First-principles data

Within HSE06, CsAgCl2 in P4/nmm is found to have a calculated Eg^dir of 4.10 eV.
Within PBE, ThAlBeN3 in Cmcm is found to have a calculated Eg^dir of 0.89 eV.
FeRb3O3 in P2_1/m was studied in r²SCAN, where its calculated Eg^dir equals 1.05 eV.
Ba2BC3N3 in R3m was studied in r²SCAN, where its calculated Eg^dir equals 1.76 eV.
Within HSE06, NaCs2SbBr6 in Fm-3m is found to have a calculated Eg^dir of 3.41 eV.
Within HSE06, ThRb2I6 in Fm-3m is found to have a calculated Eg^dir of 3.81 eV.
Within HSE06, LuLiO2 in I4_1/amd is found to have a calculated Eg^dir of 6.03 eV.
Lu(OH)2Cl in P21/m was studied in r2SCAN+rVV10, where its calculated Eg^dir equals 5.32 eV.
Within HSE06, Ca2IrH5 in I4mm is found to have a calculated Eg^dir of 1.59 eV.
Measurements on Bi2MnTe4 (R-3m) find a band gap of 0.17 eV (single crystal, 30 K, infrared interband onset). manganese bismuth telluride in R-3m was studied in HSE06, where its calculated Eg^dir equals 1.37 eV.
Within r2SCANh, Hf3Ba2O8 in Cmmm is found to have a calculated Eg^dir of 5.03 eV, a crystallographic density Dx of 8.37 g/cm^3 and a decomposition energy ΔEd (compound minus competing phases) of 34 meV per atom.
AlCuCs2Cl6 in I-42m was studied in HSE06, where its calculated Eg^dir equals 4.61 eV.
Bi2SrBaCs2 in Pmn2_1 was studied in HSE06, where its calculated Eg^dir equals 1.39 eV.
Hg2Li2O3 in Fmm2 (nonmagnetic calculation) was studied in r²SCAN, where its calculated Eg^dir equals 2.68 eV.
Within HSE06, lithium aluminum sulfate in C2/m is found to have a calculated Eg^dir of 8.09 eV and a crystallographic density Dx of 2.70 g/cm^3.
SnBa3Cs2Cl4 in Immm was studied in HSEsol, where its calculated Eg^dir equals 0.36 eV, its crystallographic density Dx equals 3.99 g/cm^3 and its decomposition energy ΔEd (compound minus competing phases) equals 66 meV per atom.